First-principles data

| Compound | Symmetry | System | Functional | Remark | Result | experimental value |
|---|---|---|---|---|---|---|
| monoclinic NaRbS2Zn | #15 | - | r²SCAN | without LO-TO splitting | maximum zone-center phonon frequency (no LO-TO splitting) 327 cm-1 | - |
| cubic F6PdTl2 | #225 | uniaxial strain ε = -0.75% along [110] | r²SCAN | without LO-TO splitting | maximum zone-center phonon frequency (no LO-TO splitting) 590 cm-1 | - |
| Ca2FeWO6 | Fm-3m | - | PBEsol | - | net magnetic moment μ 0.40 μB per atom | - |
| orthorhombic Hg3Se2Te | #44 | - | PET-MAD-S 1.6 (machine-learned potential) | - | mean atomic volume 31.6 Å3/atom | - |
| monoclinic BrCl | #14 | - | LDA | - | mean atomic volume 26.4 Å3/atom | - |
| tetragonal Au2BrI | #113 | 1 GPa | DSH | - | calculated E_g 2.88 eV | - |
| YBS3 | C2/m | +1.5% biaxial strain in the (001) plane | r²SCAN | - | calculated minimum vertical band gap 2.010 eV | - |
| tetragonal As2CsMg4P | #123 | - | r²SCAN | - | lowest Γ-point phonon frequency excluding acoustic modes (imaginary reported as negative) 41.71 cm-1; relative permittivity ε_r (electronic contribution, averaged over directions) 6.222; long-wavelength index of refraction (isotropic average) 2.494 | - |
| tetragonal Hf2PdW | #123 | - | HSE06 | - | stiffness matrix element C13 115.8 GPa; stiffness matrix element C33 244.0 GPa; stiffness matrix element C44 61.22 GPa; ν_H 0.339; longitudinal acoustic velocity (polycrystalline average) 4.101 km s⁻¹; S-wave velocity of the polycrystalline material 2.025 km s⁻¹ | - |
| γ-TiCu | P4/nmm | +3% biaxial strain in the (110) plane | EAM (force field) | - | strain energy E_s 15.99 meV/atom; average in-plane normal stress (+ tensile, − compressive) 5.272 GPa | - |
| orthorhombic BrF4I3Rb4 | #38 | uniaxial strain ε = +1% along [001] | CAM-B3LYP | - | calculated minimum vertical band gap 5.747 eV | - |
| tetragonal rutile O2Sn | - | (100) biaxial strain, ε = -3.6% | LDA | - | calculated minimum vertical band gap 1.856 eV | unstrained O2Sn (rutile, P42/mnm): band gap = 3.5 eV |
| cubic MoNiTi2 | #225 | in the Ti2MoAl lattice | v2-sregTM | - | net magnetic moment μ 0.00 μB per atom | - |
| rhombohedral B3Ga5P8 | #160 | in the Ga5B3As8 lattice | GW (G0W0@PBE) | - | calculated minimum vertical band gap 1.380 eV | - |
| α-Bi2O3 | #14 | - | B3LYP | - | calculated E_g 3.82 eV | band gap = 2.8 eV (approximate) |
| orthorhombic GaMo | #63 | - | PBEsol+SOC | - | D(E) averaged from about 0.2 eV below to about 0.2 eV above E_F 0.831 states/eV per atom | - |
| rhombohedral S2SnSr | #166 | - | vdW-DF2 | without LO-TO splitting | maximum zone-center phonon frequency (no LO-TO splitting) 231 cm-1 | - |
| orthorhombic Ir2LaNbTa | #22 | - | OFR2 | - | D(E) averaged from about 0.4 eV below to about 0.4 eV above E_F 0.623 states/eV per atom; LaTa2Ir2–LaNb2Ir2 mixing energy (I4/mmm endmembers as reference) 0.839 meV/atom | - |
| hexagonal GaMn6Sn4Zn | #191 | - | r²SCAN | - | D(E) averaged from about 0.4 eV below to about 0.4 eV above E_F 0.580 states/eV per atom; DOS spin polarization near E_F -45.43 %; highest spin magnetic moment among all atomic sites 3.582 μ_B | - |
| BaAs2InS4 | I222 | on the lattice of BaAu2InS4 | HISS | - | calculated E_g 0.00 eV | - |
| half-Heusler GeIrTa | - | (110) plane strained biaxially by +2%, remaining dimensions unchanged | LDA | - | calculated E_g 0.93 eV | unstrained GeIrTa (cubic half-Heusler (LiAlSi-type), F-43m): band gap = 1.64 eV (ceramic, 300 K, UV-vis diffuse reflectance) |
| rhombohedral Al3Sc2Zn | #166 | (0001) biaxial strain, ε = +1.5% | PET-OMat-S (machine-learned potential) | - | mean atomic volume 18.2 Å3/atom | - |
| monoclinic AlN3Sc2 | #12 | - | PBEsol | doubtful: the gap is so narrow that the bands may be inverted | harmonic mean of the directional hole effective masses 0.409 mₑ | - |
| trigonal Ba3Se9SrTa2 | #164 | - | r²SCAN | - | m_e* 0.30 mₑ | - |
| NiAs-type PtSn | P63/mmc | +1.5% biaxial strain in the (0001) plane | PBEsol | without LO-TO splitting | maximum zone-center phonon frequency (no LO-TO splitting) 194 cm-1 | - |
| orthorhombic CaPdZn | #74 | - | HSE06 | - | mean atomic volume 19.5 Å3/atom | - |
| SrZn2O3 | Immm | - | PBEsol | - | lowest Γ-point phonon frequency excluding acoustic modes (imaginary reported as negative) 85.39 cm-1; relative permittivity ε_r (electronic contribution, averaged over directions) 4.649; long-wavelength index of refraction (isotropic average) 2.156 | - |
| cubic Be4OSe3 | #215 | uniaxial strain ε = -2% along [110] | LDA | - | calculated E_g 1.33 eV | - |
| hexagonal Hf5O6Zr | #174 | shear strain of +3% between the [1-100] and [0001] directions | HSE06 | - | strain energy E_s 5.195 meV/atom; shearing stress 4.442 GPa | - |
| monoclinic C2H6Zn | #14 | - | HSE06+D3 | - | lowest Γ-point phonon frequency excluding acoustic modes (imaginary reported as negative) 43.47 cm-1 | - |
| tetragonal HgMgS4Zn2 | #115 | - | PBEsol | without LO-TO splitting | maximum zone-center phonon frequency (no LO-TO splitting) 379 cm-1 | - |
| cubic Mn2W | #227 | - | HSE06 | - | mean atomic volume 11.9 Å3/atom | - |